First-principles data

crystal  symmetry  system  theory  result  experiment
BaCu$_2$P$_2$ (100)  P4/nmm, No. 129  6.3 Å slab  r2SCAN+D3(BJ)  density of states within about 0.2 eV of the Fermi level 0.487 states/eV per atom  -
TiMo$_3$S$_8$  Pmm2, No. 25  -  r2SCAN+D3(BJ)  lattice constant a 3.196 Å; lattice constant b 12.17 Å; lattice constant c 5.575 Å  -
TiNi$_2$Al$_5$  -  (100)-oriented film, ~8 Å thick, indexed on the ordered crystal's axes  HSE06  calculated band gap 0.0 eV  -
MgScNi  -  (001)-oriented film, ~8 Å thick, indexed on the ordered crystal's axes  LDA  density of states within about 0.2 eV of the Fermi level 0.925 states/eV per atom  -
Hf3TiN4  C2/m  neutral N vacancy (site 4 of 5), 48-atom cell  PBEsol  density of states within about 0.4 eV of the Fermi level 0.353 states/eV per atom  -
Sc6Sb5Se  C2/m  (010) surface, 12.2 Å film  SOGGA  work function 4.1 eV  -
Hf$_3$ScZn$_2$Al$_6$  R3m, No. 160  -  HSE06  calculated band gap 0.0 eV  -
Zr$_2$AlSi$_2$  -  (100)-oriented film, approximately 8 Å thick, indexed in the ordered unit cell, with Ga on the outermost Al sites  HSE06  density of states within about 0.2 eV of the Fermi level 0.386 states/eV per atom  -
CuHg2InSe4  Cm  (010) surface, 10.5 Å film  r2SCAN  surface energy 0.2 J/m2  -
MgC2  P42/mnm  Mo substituting for Mg, 1 in 16  PBEsol  substitution energy 2.0 eV  -
LuScTaNbO$_8$  P2, No. 3  -  SevenNet-0 (machine-learned potential)  bulk modulus 151 GPa  -
TiS$_3$  P2$_1$/m, No. 11  point defect Pd$_{Ti}$, sublattice concentration 1/8  r2SCAN  calculated widest gap near the Fermi level 0.482 eV; calculated gap between filled and empty levels 0.482 eV  TiS3 (P21/m): optical gap = 1.07 eV (at an unstated temperature, from the photocurrent's spectrum, on interconnected ribbons)